Benchmark for NH4NaPO3F·H2O (Pc)

Volume
- expt.: 9.63 Å³/atom (299 K, diffraction)
- calculated, r2SCAN+rVV10: 9.22 Å³/atom